Calculated properties

## Zr₇TaAu₂C₄As₂ (P3m1, no. 156), middle pair
HSE results
N(E) within ~0.4 eV of E_F: 0.402 states/eV per atom

## Pt₃Cu₄(11-20) slab (R3m, no. 160), 5.3 Å film
r²SCAN results
mean NN distance: 2.496 angstrom
z_max − z_min of the slab's atomic positions: 4.051 angstrom
shortest nearest-neighbor distance: 2.412 angstrom

## VFePtPd (I-4m2)
r2SCAN+rVV10 results
remark: doubtful
magnetization M: 0.30 μ_B/atom

## ScPt₂Zn₂Ga₂(0001) slab (R-3m, no. 166), 13.8 Å film
r²SCAN results
mean NN distance: 2.579 angstrom
z_max − z_min of the slab's atomic positions: 12.28 angstrom
shortest nearest-neighbor distance: 2.535 angstrom

## In2S3 (P1), Te substituting for S (site 2 of 3), 1 in 21
HSE06+D3(BJ) results
calculated widest gap in the density of states around E_F: 1.657 eV
calculated HOMO-LUMO gap: 1.657 eV
measured: undoped In2S3 (beta, tetragonal, I41/amd): band gap 2.0 eV (single crystal, optical absorption)

## Ta₂Co (I4/mcm, no. 140), tantalum-site gallium (Ga_Ta), 1 in 16
HSE results
N(E) within ~0.4 eV of E_F: 0.615 states/eV per atom

## ZnIn₂S₂Se₂ (P1, no. 1)
HSE results
calculated widest gap in the density of states around E_F: 2.171 eV
calculated HOMO-LUMO gap: 2.171 eV

## Mg₃HfZr₂Ni₃ (Amm2, no. 38)
SevenNet-0 (machine-learned potential) results
remark: doubtful: it relaxed to a cell whose proportions differ from the given one's by over 8%
formation energy per atom: -0.22 eV atom⁻¹